Simulation summary

Task: estimate the DFT (PBEsol) result for a carbon substitutional on nitrogen in ferroelectric sodium nitrite (site fraction 1/8).
Answer: lattice constant a 3.546 Å, lattice constant b 5.414 Å, lattice constant c 5.545 Å, mean distance from the doped site to its 2 nearest neighbours 1.245 Å and change in volume per atom 0.344 %

Measurements on GaS (R-3m) find a = 3.605, c = 23.45 Å (3-layer polytype, powder X-ray diffraction). Measurements on GaS (hexagonal (lamellar), P63/mmc) find a density of 3.86 g/cm³.
Task: estimate the PBE+D3(BJ) result for gallium(II) sulfide (R-3m).
Answer: lattice constant a 3.597 Å, lattice constant c 23.03 Å, density 3.930 g/cm³, mean distance to the nearest neighbour 2.343 Å and mean spacing of the layers 7.676 Å

Task: estimate the DFT (PBE) result for Pb3Se2Te (Immm).
Answer: lattice constant a 4.465 Å, lattice constant b 6.347 Å, lattice constant c 13.41 Å, density 7.925 g/cm³, mean distance to the nearest neighbour 3.113 Å and shortest distance between two atoms 3.093 Å

Task: estimate the DFT (PBE) result for a tellurium substitutional on arsenic (next to 4 Ga) in Ga2AlPAs2 (P3m1) (site fraction 1/8).
Answer: lattice constant a 4.053 Å, lattice constant c 9.894 Å, mean distance from the doped site to its 4 nearest neighbours 2.708 Å and change in volume per atom 3.428 %

Q: What does r2SCAN meta-GGA give for a cadmium substitutional on aluminum in RuCuAl2 (P4/mmm) (site fraction 1/16)?
A: The lattice constant a is 4.174 Å, the lattice constant c is 3.040 Å, the mean distance from the doped site to its 8 nearest neighbours is 2.658 Å and the change in volume per atom is 1.626 %.

Task: estimate the DFT (PBEsol) result for In3Al2P4Sb (Cm).
Answer: lattice constant a 21.53 Å, lattice constant b 4.116 Å, lattice constant c 5.806 Å, density 4.314 g/cm³, mean distance to the nearest neighbour 2.467 Å and β of the conventional cell 105.5 °

Task: estimate the r2SCAN+D3(BJ) result for W4S5Se3 (Cm).
Answer: lattice constant a 25.96 Å, lattice constant b 3.217 Å and lattice constant c 5.566 Å

Q: What does DFT (PBEsol) give for GeSi7 (Pm)?
A: The lattice constant a is 7.721 Å, the lattice constant b is 3.866 Å and the lattice constant c is 10.91 Å.

Task: estimate the DFT (PBE) result for LaYNb2O8 (C2).
Answer: lattice constant a 7.350 Å, lattice constant b 11.39 Å and lattice constant c 5.233 Å

Task: estimate the DFT (PBE) result for a chlorine substitutional on oxygen (3-fold site) in BaPbZr2O6 (Pmm2) (with 8.33% chlorine).
Answer: lattice constant a 4.477 Å, lattice constant b 8.379 Å, lattice constant c 4.196 Å, mean distance from the doped site to its 2 nearest neighbours 2.549 Å and change in volume per atom 4.860 %

Q: What does DFT (PBE) give for O substituting for N (next to 3 Ti and 3 Zr) in ZrTiN2 (R-3m) (1 in 16)?
A: The lattice constant a is 3.137 Å, the lattice constant c is 30.65 Å, the mean distance from the doped site to its 6 nearest neighbours is 2.293 Å and the change in volume per atom is 0.202 %.

Task: estimate the DFT (PBEsol) result for SiGe (Cm) (-1% biaxial strain in the (10-10) plane ({211} of the parent cubic lattice)).
Answer: lattice constant a 6.823 Å, lattice constant b 3.892 Å and lattice constant c 9.521 Å